{"compound": "hexagonal cadmium(II) selenide", "method": "SCAN", "remark": "without LO-TO splitting", "top optical phonon [cm⁻¹]": 189}
{"compound": "TbMnO3", "space_group": "Pnma", "lab value": "highest zone-centre phonon 612.2 cm⁻¹ (powder, polarized micro-Raman at room temperature)", "method": "BLYP", "remark": "without LO-TO splitting", "top optical phonon [cm⁻¹]": 602}
{"compound": "V2AlC MAX phase", "space_group": "P63/mmc", "method": "hybrid DFT (HSE06)", "remark": "without LO-TO splitting", "top optical phonon [cm⁻¹]": 719}
{"compound": "tetragonal YbPO4 (ytterbium orthophosphate)", "space_group": "I4_1/amd", "lab value": "highest zone-centre phonon 1065 cm⁻¹ (295 K, micro-Raman)", "method": "RPBE", "remark": "without LO-TO splitting", "top optical phonon [cm⁻¹]": 979}